## CaF2 in Fm-3m
HSE12 results
computed largest spacing between adjacent energy levels near the Fermi level: 10.02 eV
computed HOMO-LUMO gap: 10.02 eV
expt.: band gap 12.0 eV (fluorite)

## FeCo3Ni3 in P6_3/m, No. 176
DFT (PBEsol) results
formation energy from the elements: 0.0 eV per atom

## CdZn3S3Te in R3m, No. 160
evGW0@r2SCAN results
computed largest spacing between adjacent energy levels near the Fermi level: 2.015 eV
computed HOMO-LUMO gap: 2.015 eV

## La2BiO2 in I4/mmm, Ag substituting for Bi, 1 in 5
DFT (r2SCAN) results
lattice constant a: 4.095 Å
c: 13.91 Å
average bond length at the dopant site (20 nearest neighbors): 3.893 Å
relative variation of the volume per atom: -1.414 %

## ZrRhGa(10-10) slab in P-62m, No. 189, 6.2 Å thin film
DFT (r2SCAN) results
mean nearest-neighbor separation: 2.610 Å
slab thickness d between the centres of the outermost atoms: 4.538 Å
shortest interatomic distance: 2.526 Å

## Ca2ZrSnS6 in P21/c
PET-OMAD-S (machine-learned potential) results
formation energy from the elements: -1.4 eV per atom

## rock salt InAs
hybrid DFT (HSE06) results
volume: 23 Å³/atom
expt.: InAs (F-43m): volume 27.79 Å³/atom (diffraction)

## SnPb2O4 in P1, No. 1
rev-vdW-DF2 results
formation energy from the elements: -1.3 eV per atom

## GdCuO2 in R-3m, No. 166
DFT (r2SCAN) results
CBM effective mass: 0.61 m0

## CaYAuAg in F-43m, (110) surface, 10.1 Å film
DFT (PBEsol) results
work function Φ: 3.1 eV

## Ti2TaZn in P4/mmm, No. 123
DFT (r2SCAN) results
volume: 17 Å³/atom

## Ga6S6TeSe2 in C2/m, No. 12
HSE06+D3(BJ) results
remark: doubtful: it includes the strain energy of another functional's geometry
formation energy from the elements: -0.6 eV per atom

## Ga5PAs3Sb in R3m, No. 160, substitutional silicon impurity at the arsenic site (Si_As) (site 1 of 3), 1-in-12 replacement
r2SCAN+rVV10 results
substitution energy: 1.1 eV

## Pd4Ag5Sn3 in P3m1, No. 156, substitutional cadmium impurity at the silver site (Cd_Ag) (site 2 of 5), 1-in-20 replacement
r2SCAN+D3(BJ)-ATM+SOC results
average DOS within approximately ±0.4 eV of the Fermi level: 0.361 states/eV per atom

## W2Mo3S6Se4 in Cm, No. 8, sheet, 2 monolayers
optB88-vdW results
computed minimum direct band gap: 1.554 eV

## SrCaTi2O6(1 0 0) slab in I-42m, No. 121, 10.8 Å thin film
hybrid DFT (HSE06) results
computed minimum direct band gap: 4.081 eV

## Tl2MnSnCl6 in R-3, (11-20) surface, 7.4 Å film
HSE12 results
remark: not the ground state
computed bandgap energy: 4.5 eV

## BaPb3V2O8 in Amm2, No. 38
DFT (r2SCAN) results
magnetization M: 0.1 Bohr magnetons per atom

## BeCdHgS3 in P3m1, No. 156
MACE-MPA-0 (machine-learned potential) results
formation energy from the elements: -0.5 eV per atom

## SrScSb(1 0 0) slab in P4/nmm, No. 129, 4.5 Å thin film
DFT (r2SCAN) results
CBM depth below vacuum: 2.8 eV

## B4NP2As(0 1 0) slab in Cm, No. 8, 4.6 Å thin film
DFT (r2SCAN) results
mean nearest-neighbor separation: 1.760 Å
slab thickness d between the centres of the outermost atoms: 3.729 Å
shortest interatomic distance: 1.434 Å

## CaBe2Ge2-type SrPd2Sb2(1 0 0) slab, 9.3 Å thin film
optB88-vdW results
remark: doubtful: it includes the strain energy of another functional's geometry
specific surface energy: 0.7 J m-2

## Rb2VF2Cl4(1 1 0) slab in C2/m, No. 12, 16.8 Å thin film
HSEsol results
VBM depth below vacuum: 7.6 eV

## Cd5S3Te2 in Cm, Br substituting for Te, 1 in 6
hybrid DFT (HSE06) results
remark: doubtful: it includes the strain energy of another functional's geometry
substitution energy: 0.5 eV